Calculated properties

Within HSE, BeZnSi2As4 (space group Pc) is found to have a calculated least direct gap of 1.55 eV. A beryllium atom occupying an aluminum lattice site in In5Al7S18 (space group P1) was studied in the study of a defect (r²SCAN, along one configuration coordinate), where its room-temperature width of the acceptor's emission band equals 0.52 eV and its defect's Huang-Rhys factor equals 19.2. Al5O3N3 (space group P31m) was studied in r²SCAN, where its energy of formation equals -2.35 eV per atom. Within GGA-PBEsol, CrRuP (space group P-62m) is found to have a volume of 12.7 Å³ per atom. Within r²SCAN+rVV10, NbON (space group P4/mmm) is found to have a calculated band gap of 0.00 eV. Experiment gives NbON (P21/c) a band gap of 2.1 eV (film). Y4Mg3Si2 (space group Amm2) was studied in r²SCAN, where its energy of formation equals -0.35 eV per atom. Within r²SCANh, Ac3CdP3Te (space group R3m) is found to have a calculated least direct gap of 1.33 eV, a density of 6.59 g/cm³ and an energy above competing phases of 48 meV/atom. SnTeO4F2 (space group Pbcn) was studied in HSE, where its calculated least direct gap equals 3.45 eV and its calculated band gap with spin-orbit coupling equals 3.45 eV.